Simulation summary

ordered CoI0.5Cl1.5 (C2) | r2SCAN+U+rVV10 | largest atomic moment: 2.55 μB | magnetisation: 0.00 T | lead of parallel spins over the best other order: -25 meV per magnetic atom
Na5MnS4 (P-42m) | DFT-r2SCAN | largest atomic moment: 3.92 μB | magnetisation: 0.20 T | size of the spin polarisation at Fermi level: 100 % | lead of parallel spins over the best other order: 35 meV per magnetic atom
TiMnPt (Pnma) | DFT-r2SCAN | largest atomic moment: 3.79 μB | magnetisation: 0.80 T | size of the spin polarisation at Fermi level: 19 % | lead of parallel spins over the best other order: 16 meV per magnetic atom
inverse spinel Mn2FeO4 (Imma) | DFT-r2SCAN | largest atomic moment: 3.81 μB | magnetisation: 0.00 T | lead of parallel spins over the best other order: -190 meV per magnetic atom; vs observed: Mn2FeO4 (spinel): saturation moment per atom 0.221 μB
Bi2CuO4 (P21/c) | DFT-r2SCAN | largest atomic moment: 0.62 μB | magnetisation: 0.00 T | lead of parallel spins over the best other order: -18.6 meV per magnetic atom; vs observed: Bi2CuO4 (P4/ncc): ordered moment 0.93 μB (for Cu, 1.5 K, neutron powder diffraction)
CsAg2F6 (Aea2) | DFT-r2SCAN | largest atomic moment: 0.37 μB | magnetisation: 0.00 T | lead of parallel spins over the best other order: -31 meV per magnetic atom
CuFe3S5 (P21) | DFT-r2SCAN | largest atomic moment: 3.38 μB | magnetisation: 0.00 T | lead of parallel spins over the best other order: -489 meV per magnetic atom
ZnCo4O5 (I-4m2) | r2SCAN+U | largest atomic moment: 2.45 μB | magnetisation: 0.00 T | lead of parallel spins over the best other order: -77 meV per magnetic atom